First-principles data

| Formula | Symmetry | Functional | Heat of formation [eV per atom] | measured |
|---|---|---|---|---|
| A15 niobium-three-tin | Pm$\bar{3}$n, cubic | r²SCAN | -0.2 | NbSn0.3333 (alloy, Pm-3n): formation enthalpy = -21.59 kJ/mol (298 K, Knudsen effusion mass spectrometry at high temperature) |
| kesterite CZGeS | - | r²SCAN | -0.6 | - |
| perovskite calcium metastannate | - | B3LYP | -2.4 | - |
| Hf3Si2 | P4/mbm | BEEF-vdW | -0.8 | - |
| F6 Gd1 K3 | P2$_{1}$/c, monoclinic | HSEsol | -3.4 | - |
| rocksalt common salt | Fm$\bar{3}$m, cubic | rev-vdW-DF2 | -2.0 | formation enthalpy = -411.15 kJ/mol (298.15 K) |
| rocksalt ytterbium(II) selenide | - | rVV10 | -1.9 | formation enthalpy = -443.9 kJ/mol (298 K, mean of second and third law, EuSe thermal functions used, Knudsen weight loss) |
| rutile-type ruthenia | - | PBE+D3 | -1.0 | formation enthalpy = -305 kJ/mol (tetragonal, 298 K) |